With the study of adsorption in HSE06 (starting from r2SCAN's structures), we obtain for the (0 0 1) facet of BaNb2O6 (barium metaniobate) in Pbam a HSE06 adsorption energy of CO of -0.23 eV.

Calculations on ZnAlON in Pca21 with the study of doping limits (r2SCAN, against HSE06's band edges) yield a p-type doping limit above the VBM of 1.98 eV.

With GGA-PBEsol, we obtain for Ti2AuBe2(1 0 0) surface in P4/mbm an E_vac − EF of 3.8 eV.

Calculations on a neutral Se vacancy in CuHg2BSe4 in I-4 with r2SCAN+rVV10 yield a vacancy-induced change in total magnetic moment of 0.00 Bohr magnetons.

Calculations on the point defect v_{O}[0] in AgZn2BO4 in I-42m (under oxygen-rich conditions) with r²SCAN yield a defect formation enthalpy ΔHf of 3.6 eV.

Calculations on chalcopyrite CuGaS2 in I-42d with r²SCAN yield a cell volume per atom of 19 A^3/atom. Measurements on it find a volume of 18.72 Å³/atom (diffraction).

With HSE, we obtain for CaPbAl4O8 in P21 a computed electronic band gap of 5.1 eV.

Calculations on Sc2GaS in Cmcm with r²SCAN yield a heat of formation of -1.4 eV atom⁻¹.

Calculations on NaSr2AlP3 in C2/m with r2SCAN+rVV10 yield a ρ of 3.19 g/cm3, an E_hull (compound itself excluded from the hull) of -13 meV atom⁻¹ and a cohesive energy of 3.86 eV atom⁻¹.

Calculations on NiO(OH) (nickel oxyhydroxide) in Cm with r2SCAN+U+rVV10 yield a modulus of rigidity (G) of 51 GPa and a tensile modulus of 133 GPa.

Calculations on AgGa7Al8Sb16 in P1 with GGA-PBEsol yield a heat of formation of -0.1 eV atom⁻¹.

Calculations on CaZnTeS in R3m with r2SCAN+rVV10 yield a computed electronic band gap of 2.2 eV.